[HSE] La2Mn2O3Se2 [I4/mmm]: calculated smallest direct band-gap energy Eg,dir = 3.04 eV
[HSE] rocksalt lead(II) selenide: calculated smallest direct band-gap energy Eg,dir = 0.73 eV; vs expt.: smallest direct gap 0.29 eV (rocksalt, 300 K)
[HSE] gadolinium aluminate perovskite: calculated smallest direct band-gap energy Eg,dir = 6.83 eV; vs expt.: optical gap 7.08 eV (host exciton energy)
[HSE] HgGa4P4Se [R3m]: calculated smallest direct band-gap energy Eg,dir = 1.64 eV
[HSE] Ba2NdRuO6 [C2/m] (remark: 4f levels left out): calculated smallest direct band-gap energy Eg,dir = 2.44 eV
[HSE] YSc(PO4)2 [I-4m2]: calculated smallest direct band-gap energy Eg,dir = 6.47 eV
[HSE] thiospinel magnesium thiochromite: calculated smallest direct band-gap energy Eg,dir = 2.87 eV
[HSE] potassium copper tantalum selenide KCu2TaSe4 [Ama2]: calculated smallest direct band-gap energy Eg,dir = 2.51 eV
[HSE] silver magnesium fluoride AgMgF3 [R-3c]: calculated smallest direct band-gap energy Eg,dir = 4.70 eV, calculated band gap in the presence of spin-orbit coupling = 4.14 eV
[HSE] Ca3PCl3 perovskite: calculated smallest direct band-gap energy Eg,dir = 2.75 eV
[HSE] In2GeTe4 [I-4]: calculated smallest direct band-gap energy Eg,dir = 1.68 eV, calculated band gap in the presence of spin-orbit coupling = 1.01 eV
[HSE] Na2HfSi2O7 [P-1]: calculated smallest direct band-gap energy Eg,dir = 6.48 eV
[HSE] CaCd2Sb2 [P-3m1]: calculated smallest direct band-gap energy Eg,dir = 0.87 eV
[HSE] potassium copper zinc telluride KCuZnTe2 [I-4m2]: calculated smallest direct band-gap energy Eg,dir = 2.04 eV, calculated band gap in the presence of spin-orbit coupling = 1.73 eV
[HSE] scandium vanadium oxide Sc2V3O8 [C2/m]: calculated smallest direct band-gap energy Eg,dir = 2.15 eV, crystal density = 4.37 g cm⁻³, energy relative to competing phases = 6 meV/atom
[HSE] Zn3WN4 [Pmn21]: calculated smallest direct band-gap energy Eg,dir = 4.05 eV
[HSE] thortveitite-type magnesium diphosphate: calculated smallest direct band-gap energy Eg,dir = 7.76 eV
[HSE06+D3] TlAg2GaSe4 [I-4]: calculated smallest direct band-gap energy Eg,dir = 0.75 eV, calculated band gap in the presence of spin-orbit coupling = 0.68 eV, crystal density = 6.46 g cm⁻³, energy relative to competing phases = 20 meV/atom
[HSE] Mg3ZnS4 [P-43m]: calculated smallest direct band-gap energy Eg,dir = 4.10 eV
[LAK] cubic magnesium silicide: calculated smallest direct band-gap energy Eg,dir = 2.81 eV; vs expt.: smallest direct gap 2.1 eV (fluorite, Γ15 to Γ1 transition, from optical spectra)
[HSE] lithium niobium oxide Li5NbO5 [C2/m]: calculated smallest direct band-gap energy Eg,dir = 4.77 eV, calculated band gap in the presence of spin-orbit coupling = 4.63 eV
[HSE] ordered Sr0.5Ca0.5H2 [Pnma]: calculated smallest direct band-gap energy Eg,dir = 4.43 eV
[HSE] alpha-B2O3 [P3121]: calculated smallest direct band-gap energy Eg,dir = 8.71 eV
[HSE] BeCdGe2P4 [I-4]: calculated smallest direct band-gap energy Eg,dir = 2.01 eV, calculated band gap in the presence of spin-orbit coupling = 1.68 eV
[HSE] InSiSe3 [P-31m]: calculated smallest direct band-gap energy Eg,dir = 2.10 eV, calculated band gap in the presence of spin-orbit coupling = 1.72 eV
[HSE] barium magnesium fluoride (BaMgF4) [Cmcm]: calculated smallest direct band-gap energy Eg,dir = 9.54 eV; vs expt.: BaMgF4 (Cmc21): optical gap 9.5 eV (absorption onset from transmission and excitation spectra)
[HSE] lithium silver fluoride Li4AgF5 [C2/m]: calculated smallest direct band-gap energy Eg,dir = 4.97 eV
[HSE] Al2Te2Se [Imm2]: calculated smallest direct band-gap energy Eg,dir = 2.79 eV, calculated band gap in the presence of spin-orbit coupling = 2.70 eV
[HSE] Rb2KMg3H9 [P63/mmc]: calculated smallest direct band-gap energy Eg,dir = 4.07 eV
[HSE] SrAlSiH [P3m1]: calculated smallest direct band-gap energy Eg,dir = 1.72 eV
[HSE] Ca4ZnO5 [C2/m]: calculated smallest direct band-gap energy Eg,dir = 5.04 eV
[HSE] barium gold oxide BaAuO2 [C2/m]: calculated smallest direct band-gap energy Eg,dir = 2.99 eV, calculated band gap in the presence of spin-orbit coupling = 2.76 eV